Simulation summary

compound  space group  system  experiment  theory  remark  result
Mn4FeNiB4  #12  -  -  revPBE  doubtful  atomic volume 9.2 Å^3/atom
Fe6Co5Ni  #65  +2% biaxial strain in the (100) plane, other dimensions held  -  PBE  -  magnetic moment 2.20 μB per atom
NiFe  #129  started as Cmme  NiFe (alloy, Fm-3m): saturation moment per atom 1.64 μB (magnetic induction)  LDA  -  magnetic moment 1.51 μB per atom
PbGeSi2O8  #12  -  -  r²SCAN  -  atomic volume 9.6 Å^3/atom
LaAl3O6  #156  -  -  PBE  -  calculated Eg (direct) 2.483 eV
Co3Ni4Ge4  #156  -  -  PBEsol  -  E_f -0.25 eV per atom
HfZrO4  P-4m2  -1% biaxial strain in the (001) plane  -  PBE  -  strain energy 4.239 meV/atom; average in-plane stress (tensile positive) -5.656 GPa
ordered W0.25Mo0.75S2  #25  +3% biaxial strain in the (010) plane  -  HSE06@PBE  -  calculated Eg (direct) 1.720 eV